DFT results

* BiSbTe3, sheet: LAK E_vac − E_VBM 5.2 eV
* ZnTe (space group F-43m), (110) surface, 13.1 Å film: DFT (LDA) E_vac − E_VBM 5.3 eV [experiment: ionisation energy 5.75 eV ((110) face)]
* ordered Cd0.5Hg0.5Te (space group Pmc21, #26), (1 1 0) face, 11.9 Å film: DFT-PBEsol E_vac − E_VBM 5.1 eV
* germanium disulfide (GeS2), neutral germanium-on-sulfur antisite defect in a sheet, 36-atom cell: DFT-PBE (remark: doubtful) E_vac − E_VBM 5.7 eV
* t-hafnium oxide, (1 0 0) face, 7.1 Å film: DFT-PBE E_vac − E_VBM 5.8 eV
* BaSeS3 (space group P21/m, #11), (1 0 0) face, 16.3 Å film: DFT-PBEsol E_vac − E_VBM 4.8 eV
* bismuth oxyselenide (Bi2O2Se) (space group I4/mmm, #139), (1 0 1) face, 11.1 Å film: DFT-PBEsol E_vac − E_VBM 4.6 eV [experiment: Bi2O2Se (I4/mmm): ionisation energy 5.1 eV (n-type, valence band level)]
* Sc2O3 (space group P-3m1), (0001) surface, 11.1 Å film: DFT-PBE E_vac − E_VBM 7.0 eV